Simulation summary

compound, space group, system, method, remark, calculated band gap [eV], experiment
orthorhombic ordered Ta0.25Nb0.75N, #25, +1.5% strain applied along the [010] axis, HSE06@PBE, -, 0.97, -
B20 FeSi, -, -1.5% strain applied along the [111] axis, PBEsol, doubtful: the gap is so narrow that the bands may be crossed or inverted, 0.12, "unstrained FeSi (B20 cubic chiral, P213): band gap 0.06 eV (single crystal, electrical resistivity)"
cubic TlCrF3, -, -, PBEsol, -, 0.00, -
tetragonal ordered BaZr0.5Ti0.5O3, #99, (110) plane strained biaxially by -3%, WC, -, 2.51, "unstrained BaZr0.5Ti0.5O3 (alloy, Pm-3m): band gap 3.3 eV (diffuse reflectance)"
cubic diamond (C), -, -, HSE06, -, 5.24, "band gap 5.5 eV (diamond, 300 K)"
bct Si, #139, -, HSE06, "doubtful: the step to a band edge, which was taken from another method's bands, may not hold here", 0.76, "Si (cubic, Fd-3m): band gap 1.12 eV (298 K)"
CdZnGeO4, Pmc21, -, HSE06@PBE, -, 2.64, -
cuprite Cu2O, -, -, GW (G0W0 from PBEsol), -, 1.33, band gap 2.17 eV (cuprite)
AsNbO4, Pnna, -, HSE06@PBE, -, 4.12, -
Au6BSi2, P-62m, -, PBE, -, 0.00, -
HfNbSi2O8, I-4m2, -, PBE, -, 0.00, -
monoclinic Mo1 Nb3 Ru5 Ti1, #6, +3% strain applied along the [100] axis, r2SCAN, -, 0.00, -